LDA gives trigonal Pb₂GeS₃ in P3̄m1 ((0001) in-plane biaxial strain of +2.4%, no out-of-plane cell relaxation) (remark: doubtful: the gap is so narrow that the bands may be crossed or inverted) a calculated energy band gap of 0.06 eV.

PBE+D3(BJ) gives trigonal In₃Ga₄AlTe₈ in P3m1 a D_calc of 5.450 g/cc, an average nearest-neighbour interatomic distance of 2.665 Å, a cell length a of 4.159 Å, a unit-cell parameter c of 33.98 Å and a mean distance between the tellurium site and the 3 closest atoms of 2.750 Å.

PBEsol gives monoclinic Sr₄ScNbSe₈ in C2/m (remark: doubtful: it includes the strain energy of another functional's geometry) a formation energy of -1.51 eV atom⁻¹.

LDA gives orthorhombic HfSnSe₄ in Cmmm a density of states within about 0.2 eV of the Fermi energy of 0.235 states/eV per atom.

PBEsol predicts that monoclinic Ba₄P₂FCl in C2/m (under biaxial strain of -0.5% in the (010) plane) has a cell length a of 14.28 Å, a cell length b of 4.557 Å, a unit-cell parameter c of 7.847 Å, a D_calc of 4.402 g/cc, an average nearest-neighbour interatomic distance of 3.132 Å and a minimum distance from Ba to its nearest neighbors of 3.114 Å.

PBEsol predicts that orthorhombic vanadium monoselenide in Cmcm has a max. atomic spin moment ms of 1.951 Bohr magnetons.

r2SCAN+rVV10 gives rhombohedral CrZrCN in R3m (under biaxial strain of -1.5% in the (0001) plane) (remark: not the ground state; doubtful) a volume per atom of 10.6 Å³/atom.

PBE predicts that Nb5Ge3 in I4/mcm has a density of states within about 0.4 eV of the Fermi energy of 0.447 states/eV per atom.

PBEsol predicts that cubic perovskite lanthanum aluminate (-3% strain along the [001] axis, no transverse cell relaxation) has a calculated minimum direct energy gap of 3.326 eV. When unstrained LaAlO3 (R-3c) is measured, the band gap is 5.6 eV (single crystal, optical measurement).

SevenNet-0 (machine-learned potential) predicts that orthorhombic SnGeO₂Te₂ in Cmmm has a Hill shear modulus of 24.25 GPa and a polycrystalline Young's modulus (Hill) of 64.69 GPa.

PBE gives Ga2Al3As5 in I-4m2 (-1.6% biaxial strain in the (001) plane) a directionally averaged hole effective mass (harmonic mean) of 0.165 m_e, a strain-induced change in total energy of 4.299 meV atom⁻¹ and a ⟨σ∥⟩ (tension positive) of -1.806 GPa.

LDA gives Cd3SnTe4 in Pm-3m a density of states within about 0.2 eV of the Fermi energy of 0.217 states/eV per atom.